| Compound | Symmetry | measured | Method | Remark | Result |
|---|---|---|---|---|---|
| La8Hf15Ir16Pt | P-4m2 | - | r²SCAN | - | density 13.20 g/cm^3; energy relative to competing phases 50 meV per atom; cohesive energy Ec 7.06 eV atom⁻¹; density of states at the Fermi energy 0.93 per eV per atom |
| BiSbTe3 | P2/m | - | r²SCAN+rVV10 | - | average volume per atom 34.0 Å³/atom |
| NaIr2Si2(100) | I4/mmm | - | the study of adsorption in HSE06 (starting from r²SCAN's structures) | - | HSE06 adsorption energy of CO -2.387 eV |
| Ag2CoO5 | C2/c | - | r²SCAN | - | magnetization M 0.00 μB per atom |
| Cd31RuSe32(100) | P1 | - | r²SCAN | - | surface energy 0.30 J/m² |
| BaEr2NiO5 | Immm | volume 13.54 Å³/atom (diffraction) | r²SCAN+U | - | average volume per atom 13.4 Å³/atom |
| omega-Zr | - | - | RPBE | −0.69 eV and −1.01 eV on other faces | energy of hydrogen adsorption with the revised Perdew–Burke–Ernzerhof (RPBE) functional -1.023 eV |
| NbSiSb | P4/nmm | - | r²SCAN | - | average volume per atom 18.3 Å³/atom |